First-principles data

compound, symmetry, system, theory, remark, result, experimental value
Lu2Pt2Al, Immm, -, r²SCAN, -, ΔEf -1.25 eV/atom, -
Au2Ba2AsP, Amm2, -, PET-OMat-S (machine-learned potential), -, cell volume per atom 27.4 Å³/atom, -
NiAs-type barium oxide, P63/mmc, biaxially strained by -2% in the (10-10) plane, r²SCAN, -, lowest zone-center optical phonon frequency (negative if imaginary) 84.59 cm-1; Tr(κL)/3 at 300 K 5.507 W/(m K); in-plane (⊥ c) lattice thermal conductivity at 300 K 5.272 W/(m K); lattice thermal conductivity κL along c at 300 K 5.978 W/(m K); orientation-averaged phonon thermal conductivity at 300 K for isotopically pure material 5.524 W/(m K), "unstrained BaO (Fm-3m): thermal conductivity = 2.3 W/(m K) (300 K), thermal conductivity = 3 W/(m K) (300 K, experimental value quoted from Landolt-Börnstein)"
PbZn5, R32, -, GGA-PBEsol, -, cell volume per atom 18.3 Å³/atom, -
Ga3PdSr, I4mm, -, r²SCAN, -, ab-plane electron-phonon resistivity at 300 K 15.55 uOhm cm; phonon contribution to the c-axis resistivity at 300 K 19.85 uOhm cm; dimensionless electron–phonon coupling λel-ph 0.493; electron MFP at 300 K 7.926 nm, -
ScInGa2N4, P3m1, at 4.5 GPa, LAK, -, calculated VBM–CBM gap 1.80 eV, -
L12 Ir3Ti, Pm-3m, -, HSE, -, cell volume per atom 14.1 Å³/atom, volume = 14.36 Å³/atom (diffraction)
LiAu3Y4, P4/mmm, biaxially strained by +2.4% in the (001) plane, r²SCAN, -, electronic density of states near the Fermi level (within about 0.2 eV) 0.616 states/eV per atom; E_strained − E_unstrained 10.46 meV atom⁻¹; mean in-plane normal stress in the tension-positive convention 2.889 GPa, -
AuAgPd2, P2/m, -, HSE, -, cell volume per atom 16.2 Å³/atom, -
ZnCuRhAu, F-43m, -, HSEsol, -, electronic density of states near the Fermi level (within about 0.2 eV) 0.151 states/eV per atom; average electron speed at the Fermi level 10.98 10⁵ m/s, -
Nb2ZrSi2C5, R3m, -, r²SCAN, without LO-TO splitting, maximum zone-center phonon frequency (no LO-TO splitting) 816 cm-1, -
Sr4As, Pm-3m, -, HSE, -, ΔEf -0.54 eV/atom, -
BiLaO4, I41/a, -, GGA-PBEsol, doubtful, "orientationally averaged electronic relative permittivity εr,∞ 5.937; polarization-averaged long-wavelength refractive index 2.437", -
HfBaP2O8, C2/m, "+1.5% strain along the [001] axis, no transverse cell relaxation", GGA-PBEsol, -, "lowest zone-center optical phonon frequency (negative if imaginary) 22.90 cm-1; orientationally averaged electronic relative permittivity εr,∞ 3.015; polarization-averaged long-wavelength refractive index 1.736", -
Ga3Sc4Si5, Cm, -, r2SCAN+D3(BJ), -, calculated VBM–CBM gap 0.00 eV, -
Al2ZrGe, I4/mmm, -, r²SCAN, -, ΔEf -0.48 eV/atom, -
PdPt4, R-3m, -, EAM (force field), -, "elastic tensor component C44 56.58 GPa; VRH Poisson's ratio 0.393; speed of sound (longitudinal, polycrystalline) 4.269 km/s; vt (polycrystal) 1.794 km/s; Debye temperature from elastic constants 245.2 K", -
Zr4Se3S5, Cm, -, rVV10, without LO-TO splitting, maximum zone-center phonon frequency (no LO-TO splitting) 304 cm-1, -
Ag3Cs3P2, R-3m, -, PET-OMat-S (machine-learned potential), -, B0 18 GPa, -
In2GaAlSbP3, P1, -, r²SCAN, -, mean Sb–neighbor distance (4 nearest neighbors) 2.689 angstrom, -
AlCuNiZr, P-3m1, -, HSE, doubtful: it includes the strain energy of another functional's geometry, relative total energy (F-43m phase taken as zero) 14.99 meV atom⁻¹, -
Hf3S4Te2, C2/m, -, rVV10, -, electronic density of states near the Fermi level (within about 0.2 eV) 0.155 states/eV per atom; G_Hill 19.33 GPa; Young's modulus E in the Hill approximation 47.38 GPa; VRH Poisson's ratio 0.226, -
Au3AgLi4Te4, C2/m, -, GGA-PBEsol, -, vt (polycrystal) 1.079 km/s; Debye temperature from elastic constants 123.8 K, -
LiBaN, P42/mmc, -, HSE, doubtful: it includes the strain energy of another functional's geometry, ΔEf -0.39 eV/atom, -
SnLaO, P4/nmm, -, HSE, doubtful, electronic density of states near the Fermi level (within about 0.4 eV) 0.251 states/eV per atom, -
GaAlBP3, P3m1, -, r²SCAN, -, directional harmonic mean hole mass ⟨1/mh*⟩⁻¹ 0.278 m_e, -
HgKF, P4/nmm, -, LMBJ, -, electron band mass 0.40 m_e, -
ZnHgSSe, R3m, "(0001) biaxial strain, ε∥ = -1.5%, ε⊥ = 0", Stillinger-Weber (force field), -, E_strained − E_unstrained 5.278 meV atom⁻¹; mean in-plane normal stress in the tension-positive convention -2.391 GPa, -
AlZn2Y3, C2/m, -, GGA-PBEsol, -, electronic density of states near the Fermi level (within about 0.4 eV) 0.791 states/eV per atom; highest Gamma-point phonon wavenumber of the calculated cell 264.1 cm-1, -
Cu4KP3, R-3m, -, PET-OMat-S (machine-learned potential), without LO-TO splitting, maximum zone-center phonon frequency (no LO-TO splitting) 320 cm-1, -
Ru3CuNi2Pt2, Fmmm, "(001) biaxial strain, ε∥ = +2%, ε⊥ = 0", HSE, -, calculated VBM–CBM gap 0.00 eV, -
Pb3SrO4, I4mm, -, rVV10, -, cell volume per atom 19.9 Å³/atom, -